Simulation summary

With GGA-PBEsol, we obtain for C11b NbSi2 (I4/mmm) an average volume per atom of 14.5 Å3/atom. In the lab, NbSi2 (P6222) shows a volume of 14.60 Å³/atom (diffraction).
With PBE+D3(BJ), we obtain for TaMoS3Se (P3m1) an average volume per atom of 18.6 Å3/atom.
With PBE+U, we obtain for GdOsB2 (Pnma) an average volume per atom of 12.8 Å3/atom.
Calculations on Cr5Te8 (P-3m1) (2 GPa) with PET-OMat-S (machine-learned potential) yield an average volume per atom of 23.9 Å3/atom.
With vdW-DF, we obtain for Ag (7.5 GPa) an average volume per atom of 17.7 Å3/atom. Measurements on Ag (Fm-3m) at ambient pressure find a volume of 17.06 Å³/atom (diffraction).
With PET-OMat-S (machine-learned potential), we obtain for Ga2Al3As4Sb (R3m) ((10-10) biaxial strain, ε = +3.6%) an average volume per atom of 26.2 Å3/atom.
Calculations on In2AlPAs2 (Cm) (under uniaxial strain of +0.8% in the [010] direction) with LDA yield an average volume per atom of 24.6 Å3/atom.
Calculations on Ru3Co (Pmm2) with PET-OMat-S (machine-learned potential) yield an average volume per atom of 13.0 Å3/atom.
Calculations on VNbO4 (Pmmm) (spins alternating (001) planes) with GGA-PBE yield an average volume per atom of 11.2 Å3/atom.
With PET-MAD-S 1.6 (machine-learned potential), we obtain for ordered In0.5Al0.5N (P3m1) an average volume per atom of 12.9 Å3/atom.
Calculations on In2NAs (P-4m2) with GGA-PBE yield an average volume per atom of 22.0 Å3/atom.
Calculations on HfZrTi2O8 (C222) (under uniaxial strain of +1.5% in the [010] direction) with PET-MAD-S 1.6 (machine-learned potential) yield an average volume per atom of 12.9 Å3/atom.
Calculations on FeNiBP (Pm) (6 GPa) with GGA-PBEsol yield an average volume per atom of 9.2 Å3/atom.
Calculations on SrCdZnAs2 (P3m1) (+1% biaxial strain in the (0001) plane) with SevenNet-l3i5 (machine-learned potential) yield an average volume per atom of 25.3 Å3/atom.
Calculations on Sb2Al3As5 (R3m) with SevenNet-0 (machine-learned potential) yield an average volume per atom of 27.6 Å3/atom.
With PET-OMAD-S (machine-learned potential), we obtain for Cs2Sr2Cl3Br3 (P-4m2) an average volume per atom of 38.2 Å3/atom.
Calculations on Ge4S2SeTe (Pm) ((001) biaxial strain, ε = -2%) with LDA yield an average volume per atom of 20.6 Å3/atom.
With r²SCAN, we obtain for Ba3ZrTi2O9 (Pmm2) (under uniaxial strain of -1% in the [001] direction) an average volume per atom of 13.6 Å3/atom.
With r²SCAN, we obtain for Ag2CO3 (P63/mmc) an average volume per atom of 13.5 Å3/atom. As measured, Ag2CO3 (P21/m) has a volume of 12.57 Å³/atom (diffraction).
With GGA-PBE, we obtain for HfSiC2 (R3m) an average volume per atom of 13.4 Å3/atom.
Calculations on Ca2ScVO6 (I4/m) with GGA-PBEsol yield an average volume per atom of 11.3 Å3/atom.
Calculations on Ni3Si (Pm-3m) (+2.4% biaxial strain in the (111) plane) with GFN1-xTB (tight binding) yield an average volume per atom of 12.9 Å3/atom.
Calculations on Na2BiNbO6 (R3) with GGA-PBEsol yield an average volume per atom of 12.4 Å3/atom.
With Stillinger-Weber (force field), we obtain for Hg5S3SeTe (Imm2) an average volume per atom of 27.2 Å3/atom.
With GGA-PBEsol, we obtain for Hf2Ag (I4/mmm) (remark: doubtful) an average volume per atom of 20.0 Å3/atom.
Calculations on ordered Ta0.5Nb0.5P (Pc) ((001) biaxial strain, ε = +2%) with PET-OMat-S+D3(BJ) (machine-learned potential) yield an average volume per atom of 15.9 Å3/atom.
With PBE+D3(BJ), we obtain for In3GaS4 (Pm) an average volume per atom of 24.9 Å3/atom.
Calculations on Ge3Si3N8 (Imm2) (+2.25% biaxial strain in the (100) plane) with r²SCAN yield an average volume per atom of 9.4 Å3/atom.
With PET-OMAD-S (machine-learned potential), we obtain for Cs6OBr4 (R-3c) (+1.6% biaxial strain in the (0001) plane) an average volume per atom of 42.3 Å3/atom.
With PET-OMat-S (machine-learned potential), we obtain for TiAg2 (I4/mmm) (9 GPa) an average volume per atom of 16.2 Å3/atom.
Calculations on Ni3N (P6322) ((0001) biaxial strain, ε = +2%) with PBE+rVV10L yield an average volume per atom of 10.0 Å3/atom.
With r²SCAN+D3(BJ), we obtain for W2Sn2S5Te3 (P3m1) an average volume per atom of 22.8 Å3/atom.